* Mo3Si (Fm-3m): PET-OMat-S (machine-learned potential) volume per atom 14.9 Å^3/atom; vs experimental value: Mo3Si (Pm-3n): volume 14.58 Å³/atom (diffraction)
* WMo3S4Se4 (Pm), (001)-plane biaxial strain: +1%: rev-vdW-DF2 volume per atom 19.5 Å^3/atom
* ordered Ta0.5Nb0.5Ge (R-3m): PBEsol volume per atom 17.5 Å^3/atom
* Zr3CN2 (C2/m), C2/m-type order, 44% pairs of dissimilar atoms: r2SCAN volume per atom 12.4 Å^3/atom
* Be2LaN2Cl (P-6m2): PBE volume per atom 12.9 Å^3/atom
* Re2AgGa (P4/mmm): r2SCAN volume per atom 14.9 Å^3/atom
* Sr3Zr2SnO9 (P4/mmm): PBE volume per atom 14.3 Å^3/atom
* Mo2V2S7Te (P3m1): PBE+D3(BJ) volume per atom 17.6 Å^3/atom
* YSc2N3 (C2/m), (001)-plane biaxial strain: +1.5%: LDA volume per atom 12.2 Å^3/atom
* MgMnC2O6 (R-3): PBEsol volume per atom 9.7 Å^3/atom
* In2O3 (P-3m1): RPBE volume per atom 14.0 Å^3/atom; vs experimental value: In2O3 (R-3c): volume 12.61 Å³/atom (diffraction)
* TiMoN2 (P-6m2): PBEsol volume per atom 9.6 Å^3/atom
* TaNbC (P3m1): r2SCAN volume per atom 14.0 Å^3/atom
* Ga2Al2SiO8 (Cm), (001)-plane biaxial strain: +1.5%: MACE-MPA-0+D3(BJ) (machine-learned potential) volume per atom 10.4 Å^3/atom
* ScCo6Ge6 (P6/mmm): PET-OMat-S (machine-learned potential) volume per atom 13.2 Å^3/atom
* WGeO4 (Pnna): PET-OMat-S (machine-learned potential) volume per atom 13.7 Å^3/atom
* MgZn3S3Te (P3m1), -1.5% axial strain in the [11-20] direction: MACE-MPA-0 (machine-learned potential) volume per atom 23.0 Å^3/atom
* ordered Ga0.5Al0.5Sb (P-4m2): PBE+D3(BJ) volume per atom 28.9 Å^3/atom
* BaCaTi2O6 (P4/mmm), P4/mmm order with 33% unlike pairs: r2SCAN volume per atom 12.1 Å^3/atom
* ThAu (Cmcm), -1.5% biaxial strain in the (001) plane: PBEsol volume per atom 24.8 Å^3/atom
* NiPtF6 (R-3), (0001)-plane biaxial strain: +1.5%: LDA volume per atom 11.2 Å^3/atom; vs experimental value: unstrained NiPtF6 (R-3): volume 12.00 Å³/atom (diffraction)
* Mg3CdZn2O6 (Cm): PBEsol+D3 volume per atom 12.5 Å^3/atom
* Ti2N (P-3m1): SevenNet-0 (machine-learned potential) volume per atom 12.4 Å^3/atom; vs experimental value: Ti2N (I41/amd): volume 12.58 Å³/atom (diffraction)
* NiAs-type TiAs (P63/mmc), (0001)-plane biaxial strain: +1.6%: r2SCAN volume per atom 18.0 Å^3/atom